First-principles data

hcp Li in P6_3/mmc by GGA-PBEsol (remark: doubtful) → c lattice constant 5.003 angstrom [experiment: a = 3.111, c = 5.093 Å (78 K, diffraction)]
tetragonal CrN in I4/mmm, +1.2% biaxial strain in the (001) plane by GGA-PBE → largest local spin magnetic moment μ_spin 2.415 μB, strain energy per atom 4.773 meV per atom, average in-plane stress (tensile positive) 7.368 GPa [experiment: unstrained CrN (phase not stated): ordered moment = 2.36 μB (for Cr, 4.2 K, low-temperature distorted phase, neutron diffraction)]
rhombohedral Ge2C3 in R-3m by GFN1-xTB (tight binding) → computed electronic band gap 0.00 eV
hexagonal Y2ScAlO6 in P-6m2, at 9 GPa by AM05 → computed electronic band gap 3.24 eV
Pb4SSeTe2 in P2/m by optB88-vdW (remark: doubtful) → hole effective mass (harmonic mean over directions) 0.137 mₑ
orthorhombic HfTiSi2 in Pmc2_1, -1% uniaxial strain along [010] by GGA-PBEsol → a-axis lattice constant 3.703 angstrom, b 5.055 angstrom, c lattice constant 6.704 angstrom, ρ 7.477 g/cm3, average nearest-neighbor distance ⟨d_NN⟩ 2.515 angstrom, min. Ti–1NN distance 2.628 angstrom
SrSc2HfO6 in R32, at 12 GPa by PET-MAD-S 1.6 (machine-learned potential) → volume 11.7 Å3/atom
alpha-NiS in P63/mmc, on the lattice of NiAs by DFT-LDA → density of states within about 0.2 eV of the Fermi energy 0.829 states/eV per atom, mean carrier speed at the Fermi energy 3.259 10⁵ m/s, largest local spin magnetic moment μ_spin 0.000 μB [experiment: unstrained NiS (P63/mmc): ordered moment = 1.66 μB (for Ni, 4.2 K, neutron powder diffraction)]
cubic RuLiGa2 in Fm-3m by GGA-PBEsol → volume 13.4 Å3/atom [experiment: volume = 14.03 Å³/atom (diffraction)]
tetragonal Mg6AuAg in P4/mmm by EAM (force field) → lowest q = 0 optical phonon frequency ν_opt (minus sign if imaginary) 67.77 1/cm
tetragonal SnPbSeTe in P4/mmm, -1.5% uniaxial strain along [001] by PET-OMAD-S (machine-learned potential) → strain energy per atom 2.774 meV per atom, longitudinal stress in uniaxial tension (+) or compression (−) -2.033 GPa
orthorhombic SrAl2HfO6 in Imm2, on the lattice of SrAl2TiO6 by GGA-PBE → average nearest-neighbor distance ⟨d_NN⟩ 1.965 angstrom, average Hf-site bond length (5 nearest neighbors) 2.112 angstrom